Computed values

Within HSE06 hybrid DFT, CsSrBiBr6 [P312] is found to have a volume of 46.0 Å^3/atom. Ta5Cu [C2/m] was studied in PET-OMat-S (machine-learned potential), where its volume equals 17.4 Å^3/atom. Within vdW-DF-C09, KTaO3 [Pm-3m] (uniaxial strain ε = +1.2% along [001]) is found to have a volume of 12.8 Å^3/atom. When unstrained KTaO3 (Pm-3m) is measured, the volume is 12.69 Å³/atom (298 K, diffraction). Within DFT (PBEsol), Zr2Ti3VO2 [Imm2] (uniaxial strain ε = -1.2% along [010]) is found to have a volume of 13.9 Å^3/atom. RhPt2Cd [C2/m] was studied in HSEsol, where its volume equals 15.1 Å^3/atom. Within MACE-MPA-0+D3(BJ) (machine-learned potential), TbAgTe2 [P-421m] is found to have a volume of 28.2 Å^3/atom. Al5PN2Sb2 [Imm2] was studied in DFT-LDA, where its volume equals 17.6 Å^3/atom. SnP [C2/m] was studied in rVV10, where its volume equals 26.7 Å^3/atom. Within DFT (PBEsol), ordered SrZr0.5Ti0.5O3 [C2/m] ((001)-plane biaxial strain: +1.6%) is found to have a volume of 13.0 Å^3/atom. Zr3Ti6C2N [C2/m] was studied in HSE06 hybrid DFT, where its volume equals 15.5 Å^3/atom. Within r2SCAN meta-GGA, NbAu2 [P6/mmm] (under 8 GPa pressure) is found to have a volume of 16.6 Å^3/atom. As measured, NbAu2 (P6/mmm) at ambient pressure has a volume of 16.89 Å³/atom (diffraction). ordered Cd0.2Hg0.6Zn0.2Se [Imm2] was studied in SOGGA11, where its volume equals 30.7 Å^3/atom. Within HISS, InGa3NAs3 [Cm] is found to have a volume of 20.4 Å^3/atom. ScAlN2 [R-3m] (-2.4% uniaxial strain along [11-20]) was studied in r2SCAN meta-GGA, where its volume equals 9.7 Å^3/atom. Ga2S2Te [Cc] was studied in DFT-LDA, where its volume equals 24.3 Å^3/atom. Ti2CuAg3 [P-6m2] was studied in HSE06 hybrid DFT, where its volume equals 16.2 Å^3/atom.